DFT results

PBEsol gives YIr2Si2 [P4/nmm] an a-axis length of 4.091 angstrom and a cell parameter along the c axis of 9.789 angstrom. As measured, it has a = 4.094, c = 9.686 Å (powder XRD).
r²SCAN gives HgZn5Se6 [P1] an a-axis length of 4.044 angstrom, a b-axis length of 6.671 angstrom and a cell parameter along the c axis of 10.77 angstrom.
r²SCAN predicts that Nb6RhNi [Pm-3] has an a-axis length of 5.107 angstrom.
r²SCAN predicts that Cu substituting for Pd (next to 6 Au and 6 Pd) in Pd5Au6 [C2/m] (1 in 15) has an a-axis length of 8.089 angstrom, a b-axis length of 10.57 angstrom, a cell parameter along the c axis of 4.710 angstrom, an average nearest-neighbor distance at the 12-coordinate dopant site of 2.783 angstrom and a lattice volume change on a per-atom basis of -0.570 %.
r²SCAN predicts that Pt_Ta in M-type lutetium tantalate [C2/c, No. 15] (1 out of 4) has an a-axis length of 6.860 angstrom, a b-axis length of 10.79 angstrom, a cell parameter along the c axis of 5.032 angstrom, an average nearest-neighbor distance at the 4-coordinate dopant site of 1.958 angstrom and a lattice volume change on a per-atom basis of -0.219 %.
r²SCAN predicts that Lu_In in NaCl-type indium monotelluride (1 out of 16) has an a-axis length of 6.251 angstrom, an average nearest-neighbor distance at the 6-coordinate dopant site of 3.036 angstrom and a lattice volume change on a per-atom basis of 1.087 %.
r²SCAN gives Ga_Pt in PtNi3 [Cmmm, No. 65] (1 out of 8) an a-axis length of 5.122 angstrom, a b-axis length of 10.27 angstrom, a cell parameter along the c axis of 3.594 angstrom, an average nearest-neighbor distance at the 12-coordinate dopant site of 2.552 angstrom and a lattice volume change on a per-atom basis of -0.597 %.
r²SCAN predicts that Sr substituting for La in NaLa2FeO6 [R-3] (1 in 6) has an a-axis length of 5.680 angstrom, a cell parameter along the c axis of 13.21 angstrom, an average nearest-neighbor distance at the 9-coordinate dopant site of 2.729 angstrom and a lattice volume change on a per-atom basis of 0.417 %.
rev-vdW-DF2 gives Mg2Al2Te2Se3 [C2/m] an a-axis length of 6.918 angstrom, a b-axis length of 4.017 angstrom, a cell parameter along the c axis of 16.68 angstrom, a D_calc of 4.262 g cm⁻³, an average nearest-neighbour interatomic distance of 2.612 angstrom and a mean Al–neighbor distance (4 nearest neighbors) of 2.528 angstrom.
r²SCAN predicts that Na5Co2S4Br [Imm2] has an a-axis length of 9.078 angstrom, a b-axis length of 9.080 angstrom and a cell parameter along the c axis of 6.223 angstrom.
r²SCAN predicts that Ca3Mg7Ag4 [C2/m] has an a-axis length of 16.70 angstrom, a b-axis length of 4.584 angstrom and a cell parameter along the c axis of 10.59 angstrom.
r²SCAN predicts that Sr_K in KAgCl3 [C2/c, No. 15] (1 out of 6) has an a-axis length of 15.59 angstrom, a b-axis length of 4.447 angstrom, a cell parameter along the c axis of 9.729 angstrom, an average nearest-neighbor distance at the 8-coordinate dopant site of 3.088 angstrom and a lattice volume change on a per-atom basis of 1.792 %.
r²SCAN predicts that indium tantalate [C2, No. 5] has an a-axis length of 9.664 angstrom, a b-axis length of 11.58 angstrom, a cell parameter along the c axis of 7.096 angstrom, a D_calc of 8.180 g cm⁻³, an average nearest-neighbour interatomic distance of 1.965 angstrom and a cell angle beta (conventional cell) of 132.6 deg.
r²SCAN predicts that Li_Al in Pt2CuAl [P4/mmm, No. 123] (x_Li = 25%) has an a-axis length of 3.963 angstrom, a cell parameter along the c axis of 3.475 angstrom, an average nearest-neighbor distance at the 12-coordinate dopant site of 2.694 angstrom and a lattice volume change on a per-atom basis of -0.736 %.
r²SCAN predicts that Sb_Cr (site 1 of 2) in chrome carbide [Cmcm, No. 63] (1 out of 18) has an a-axis length of 2.783 angstrom, a b-axis length of 9.249 angstrom, a cell parameter along the c axis of 7.111 angstrom, an average nearest-neighbor distance at the 4-coordinate dopant site of 2.271 angstrom and a lattice volume change on a per-atom basis of 3.817 %.
PBEsol predicts that AuInBi [P3m1] has an a-axis length of 4.685 angstrom, a cell parameter along the c axis of 12.20 angstrom, a D_calc of 11.18 g cm⁻³, an average nearest-neighbour interatomic distance of 2.864 angstrom and a minimum distance between any two atoms of 2.786 angstrom.